Cu2GeS3 (Imm2) | HSE06 | cell volume per atom: 18.6 Å³/atom
CaCoGe2O6 (C2/c) | HSE06 | cell volume per atom: 12.1 Å³/atom
CaAg2 (Imma) | r2SCAN | cell volume per atom: 23.0 Å³/atom [measured: volume = 23.05 Å³/atom (diffraction)]
Sc4SiSe3 (I4/mmm) | r2SCAN+rVV10 | cell volume per atom: 20.2 Å³/atom
Tl₂Ba₂Ca₃Cu₄O₁₂ (Tl-2234) | r2SCAN | cell volume per atom: 13.7 Å³/atom
Y2AuGa3 (P3m1) | r2SCAN | cell volume per atom: 20.7 Å³/atom
ScHf₄N₄ (I4/m, no. 87) | PBEsol | cell volume per atom: 12.7 Å³/atom
In₂₄NbV₇O₅₆ (Fmm2, no. 42) | r2SCAN | cell volume per atom: 12.1 Å³/atom
SrRh2Zn9 (I41/amd) | r2SCAN | cell volume per atom: 16.0 Å³/atom
Ca₄As₂Te (I4̄2d, no. 122) | r2SCAN+rVV10 | cell volume per atom: 26.6 Å³/atom
Ca₃WO₆ (R3̄, no. 148) | r2SCAN+rVV10 | cell volume per atom: 13.7 Å³/atom [measured: Ca3WO6 (P21/c): volume = 12.91 Å³/atom (diffraction)]
LiMgCuAl (F4̄3m, no. 216) | r2SCAN | cell volume per atom: 15.1 Å³/atom
Hf₈Te₇Se₃₃ (C2/m, no. 12), spin-paired calculation | vdW-DF-cx | cell volume per atom: 25.8 Å³/atom
Be26NiSe27 (F-43m) | r2SCAN | cell volume per atom: 17.4 Å³/atom
ZnAlSbTe (R3m, no. 160) | r2SCAN+rVV10 | cell volume per atom: 28.7 Å³/atom
V4O9 (Pnma) | r2SCAN+U | cell volume per atom: 11.6 Å³/atom [measured: volume = 11.76 Å³/atom (diffraction)]